Simulation summary

| Formula | Symmetry | Functional | V/N [Å³/atom] | measured |
|---|---|---|---|---|
| B20 chromium monogermanide | P2_13 | GGA-PBEsol | 13 | - |
| Ba3Ni2O5 | Cmcm | r2SCAN+U | 17 | - |
| RbFe4Sb12 | Im-3 | r²SCAN | 24 | - |
| CuGaGeP3 | C2 | r2SCAN+rVV10 | 19 | - |
| BiNi3O6 | Pc | r2SCAN+U+rVV10 | 10 | - |
| LaMg3N3 | Pc | r2SCAN+rVV10 | 14 | - |
| CaSiN2 (calcium silicon nitride) | I-42d | r²SCAN | 12 | CaSiN2 (Pbca): volume 12.11 Å³/atom (150 K, diffraction) |
| MnGeSi2N5 | Cm | r2SCAN+rVV10 | 10 | - |
| Mg5V3O8 | Amm2 | r2SCAN+U | 10 | - |
| B1 lithium fluoride | - | r2SCAN+rVV10 | 8 | volume 8.17 Å³/atom (diffraction) |
| Ti3Mo2C3N2 | R-3m | r²SCAN | 10 | - |
| Au2CmBr5 | Pmmn | r2SCAN+rVV10 | 30 | - |